Calculated properties

Al3 Pd7 (space group C2/m), (110) facet, 11.6 Å thick layer; r²SCAN+D3(BJ); computed band gap 0.00 eV
Al6 C3 N2 (space group R-3m), Ga atom occupying an Al lattice site (next to 3 C), 1 out of 24; optPBE-vdW; substitution energy 1.44 eV
O3 Sn1 Zr1 (space group P4mm); LDA; mean electron effective mass 0.34 m_e
B1 Ba1 Rh1 (space group P4/nmm); GGA-PBEsol; bulk modulus 39 GPa
Bi1 Mg1 O3 (space group R3), Sc atom occupying a Mg lattice site (site 2 of 2), 1 out of 8; SCAN; computed widest gap near the Fermi level 1.050 eV; computed gap between filled and empty levels 0.000 eV
Ag7 Al1 (space group I4/mmm), (100) facet, 8.1 Å thick layer; EV93; density of states within about 0.2 eV of the Fermi level 0.352 states/eV per atom
titanium(II) telluride (space group P4/nmm); r²SCAN (remark: doubtful: it includes the strain energy of another functional's geometry); formation energy -0.77 eV/atom
As1 Ga4 N1 P2 (space group P3m1), neutral As monovacancy, supercell size: 32 atoms; r²SCAN+D3(BJ)-ATM; density of states within about 0.4 eV of the Fermi level 0.094 states/eV per atom
Ba3GeO (space group Pnma), (100) surface, 15.1 Å film; sX-LDA (remark: doubtful: the gap is so narrow that the bands may be crossed or inverted); computed smallest direct gap 0.107 eV; vs lab value: Ba3GeO (Pnma): optical gap 0.58 eV (at an unstated temperature, by diffuse reflectance, on a polycrystal)
As3 Cd1 Cs1 Zn3 (space group Pmm2), Ga atom occupying a Zn lattice site (site 2 of 3), 1 out of 12; r²SCAN; lattice constant a 4.226 Å; lattice constant b 4.417 Å; lattice constant c 10.62 Å; mean distance from the doped site to its 4 nearest neighbours 2.569 Å; change in volume per atom 0.753 %
SrCaAu2Sn2 (space group P-3m1), Eu substituting for Sr, 1 in 6; vdW-DF2; density of states within about 0.4 eV of the Fermi level 0.561 states/eV per atom; spin polarisation near the Fermi level 30.00 %; net spin moment of the cell 6.88 μB; largest spin moment on one atom 6.560 μB
Ta3WMo2 (space group Cmmm), (100) surface, 6.9 Å film; r²SCAN; work function 4.82 eV
Ba3 In7 Mg2 (space group C2/m), neutral Mg monovacancy, 36-atom host supercell, chemical potentials taken from the elemental phases; HSE (remark: doubtful: it includes the strain energy of another functional's geometry); formation energy 0.63 eV
Ba1 In1 O6 Te1 (space group P312), neutral Ba self-interstitial, supercell size: 27 atoms; GGA-PBEsol; largest shift of a host atom 0.398 Å
RuCo4Ni3 (space group Pmm2); GGA-PBEsol; lattice constant a 2.489 Å; lattice constant b 3.497 Å; lattice constant c 9.884 Å; density 9.898 g/cm³; mean distance to the nearest neighbour 2.435 Å; shortest distance between two atoms 2.407 Å
Hf1 N6 Nb3 Ta2 (space group P-6m2), neutral Hf-on-Ta antisite, supercell size: 48 atoms; r²SCAN; density of states within about 0.4 eV of the Fermi level 0.220 states/eV per atom
Pd13 Si2 (space group P-1); GGA-PBEsol; bulk modulus 189 GPa
Ba1 O6 Pt1 Ru1 (space group P312), (11-20) facet, 10.5 Å thick layer; optB88-vdW; largest spin moment on one atom 1.481 μB
Mg2AuAg (space group Fm-3m), (110) surface, 13.9 Å film; r²SCAN+D3(BJ)-ATM+SOC; work function 4.12 eV
Be2Pb2PAs3 (space group C2); HSE; volume 22.4 Å³/atom
Ag1 In1 La1 Sr1 (space group F-43m), (110) facet, 11.0 Å thick layer; vdW-DF; work function 2.16 eV
Ag3 Au2 Mg2 (space group C2/m), (001) facet, 12.9 Å thick layer; r²SCAN; work function 4.10 eV
D022 vanadium trialuminide (space group I4/mmm), Pd atom occupying an Al lattice site (site 1 of 2), 1 out of 27; rSCAN; density of states within about 0.4 eV of the Fermi level 0.436 states/eV per atom
Co1 Ni1 Sn4 (space group R-3m), (11-20) facet, 6.5 Å thick layer; r²SCAN (remark: doubtful); density of states within about 0.2 eV of the Fermi level 0.692 states/eV per atom